Calculated properties

Mg5S3SeTe [Imm2] by r2SCAN+D3(BJ)+SOC -> mean atomic volume 24.9 Å^3/atom
Ga5 N1 Sb4 [Cm] by r2SCAN -> mean atomic volume 24.5 Å^3/atom
Au1 Cu2 Ga3 Sn3 Zr3 [P-1] by MACE-MPA-0 (machine-learned potential) -> mean atomic volume 18.6 Å^3/atom
Au3 Ge1 Y1 [P4mm] by r2SCAN -> mean atomic volume 20.2 Å^3/atom
Au1 Ge1 [P63/mmc] by MACE-MPA-0 (machine-learned potential) -> mean atomic volume 20.4 Å^3/atom
Ag2 In1 Ti3 [P4/mmm] by r2SCAN -> mean atomic volume 17.8 Å^3/atom
Sn2Si3Ge3 [Cm] by HSE06 -> mean atomic volume 24.5 Å^3/atom
Ag2AsOF5 [Imm2] by HSE06 -> mean atomic volume 17.9 Å^3/atom
C1 Ga1 Zr2 [P63/mmc] by r2SCAN -> mean atomic volume 17.0 Å^3/atom
Se4 Sn2 Ta1 Te2 [C2/m] by PET-OMAD-S (machine-learned potential) -> mean atomic volume 26.5 Å^3/atom
Ge1 Sn1 [P-3m1], +1.6% (0001) biaxial strain by GFN1-xTB (tight binding) -> mean atomic volume 29.2 Å^3/atom
hcp Ru [P63/mmc], -1.5% uniaxial strain along [11-20] by PBEsol -> mean atomic volume 13.2 Å^3/atom [experiment: unstrained Ru (P63/mmc): volume = 13.55 Å³/atom (diffraction)]
SrCaPdGa [Amm2] by r2SCAN -> mean atomic volume 27.7 Å^3/atom
Al3 Sc2 Zn1 [Pmm2] by MACE-MPA-0 (machine-learned potential) -> mean atomic volume 18.1 Å^3/atom
TaNb5Fe2 [I4/mmm] by PET-OMat-S (machine-learned potential) -> mean atomic volume 16.5 Å^3/atom
Zn5AuCu2 [I4/mmm] by r2SCAN+SOC -> mean atomic volume 13.6 Å^3/atom
Si3 Sn2 [Imm2] by SevenNet-l3i5 (machine-learned potential) -> mean atomic volume 26.0 Å^3/atom
Bi1 Br1 Ca4 Te2 [I4/mmm] by SCAN+rVV10 -> mean atomic volume 31.8 Å^3/atom
TiAs2O6ClF [P3] by LDA (remark: doubtful: it relaxed to a cell whose proportions differ from the given one's by over 8%) -> mean atomic volume 15.0 Å^3/atom
S1 Se1 Zn2 [R3m], -1% (0001) biaxial strain by MACE-MPA-0+D3(BJ) (machine-learned potential) -> mean atomic volume 20.8 Å^3/atom
zinc blende BeO by MS-B86bl -> mean atomic volume 7.0 Å^3/atom [experiment: BeO (P63mc): volume = 6.90 Å³/atom (diffraction)]
Pd1 Pt1 Se4 [C2/m], -0.75% (100) biaxial strain by r2SCAN+D3(BJ)-ATM -> mean atomic volume 20.4 Å^3/atom
GaAl2P2Sb [I-4m2], at 1 GPa by r2SCAN -> mean atomic volume 22.9 Å^3/atom
Al1 Zn3 [C2/m], +1% (010) biaxial strain by PBEsol (remark: doubtful: the k-mesh, or the interpolation on it, may be too coarse) -> mean atomic volume 14.9 Å^3/atom
Mo1 Ti2 [C2/m] by PBEsol -> mean atomic volume 15.9 Å^3/atom
Al2 As1 In2 N3 [Cmm2] by SG4 -> mean atomic volume 15.3 Å^3/atom
FeCo4Mn [P6/mmm] by MEAM (force field) -> mean atomic volume 11.3 Å^3/atom
Al5 As2 P3 [Cm] by HSE06 -> mean atomic volume 21.4 Å^3/atom
O8 Pt1 S2 [C2/m] by optB88-vdW -> mean atomic volume 13.1 Å^3/atom
Al1 Fe1 Mn1 Mo1 [P4mm], +3.6% (100) biaxial strain by r2SCAN -> mean atomic volume 13.1 Å^3/atom
Al5 Ga2 N7 [R3m] by PBEsol -> mean atomic volume 10.7 Å^3/atom
As1 Mg2 P2 Sb1 Si2 [P1] by r2SCAN+D4 -> mean atomic volume 23.3 Å^3/atom